Simulation summary

PET-OMat-S (machine-learned potential) gives Au2MgSiS4 [Pmn21] (remark: without LO-TO splitting) a highest zone-center phonon frequency of 497 cm⁻¹. Experimentally, unstrained TiO2 (anatase, I41/amd) has a highest zone-centre phonon of 639 cm⁻¹ (powder, Raman). r2SCAN gives anatase (titanium(IV) oxide) (under biaxial strain of -3% in the (100) plane) (remark: without LO-TO splitting) a highest zone-center phonon frequency of 697 cm⁻¹.